{"formula": "orthorhombic HoAu3", "sg": "Pmmn", "xc": "HSE06, corrected for spin-orbit coupling", "formation energy [eV/atom]": -0.73}
{"formula": "orthorhombic germanium selenide", "xc": "PBE+D3", "remark": "D3 may have made this false", "formation energy [eV/atom]": -0.28, "lab value": "formation enthalpy = -50.3 kJ/mol (298.15 K)"}
{"formula": "malayaite (CaSnSiO5)", "xc": "r²SCAN, corrected for spin-orbit coupling", "formation energy [eV/atom]": -2.75}
{"formula": "monoclinic In6S7 (hexaindium heptasulfide)", "sg": "P2_1/m", "xc": "RPBE", "formation energy [eV/atom]": -0.47}
{"formula": "tetragonal barium molybdate", "xc": "PBE+U", "formation energy [eV/atom]": -2.65, "lab value": "formation enthalpy = -373.8 kcal/mol, or -2.702 eV/atom (298 K)"}
{"formula": "monoclinic Pb2VO2(SeO3)2Cl", "sg": "P2_1", "xc": "rVV10", "formation energy [eV/atom]": -1.48}
{"formula": "B2 NiGa", "xc": "PBE", "formation energy [eV/atom]": -0.35, "lab value": "formation enthalpy = -89.7 kJ/mol (give or take 0.02, by high-temperature direct synthesis calorimetry)"}
{"formula": "ferruccite (sodium tetrafluoroborate)", "xc": "BEEF-vdW", "formation energy [eV/atom]": -3.04, "lab value": "formation enthalpy = -1844.7 kJ/mol (298 K)"}
{"formula": "A15 V3Ir", "sg": "Pm-3n", "xc": "BEEF-vdW", "formation energy [eV/atom]": -0.47}
{"formula": "hexagonal Cs2W3O9(TeO3)", "sg": "P6_3", "xc": "B3LYP", "formation energy [eV/atom]": -2.16}
{"formula": "monoclinic TiS3 (titanium trisulfide)", "sg": "P2_1/m", "xc": "PBE0", "formation energy [eV/atom]": -1.10}
{"formula": "RhSb3", "sg": "Im-3", "xc": "r²SCAN+D3", "formation energy [eV/atom]": -0.44, "lab value": "formation enthalpy = -140 kJ/mol, or -0.35 eV per atom (give or take 0.022, by direct synthesis calorimetry)"}